{"compound": "Tm2NdCo11C4", "space_group": "P6/mmm", "method": "GGA-PBE", "cell volume per atom [Å3/atom]": 11.6}
{"compound": "MgO", "space_group": "F-43m", "method": "optB88-vdW+U", "cell volume per atom [Å3/atom]": 12.0, "experiment": "MgO (Fm-3m): volume = 9.28 Å³/atom (77 K, diffraction)"}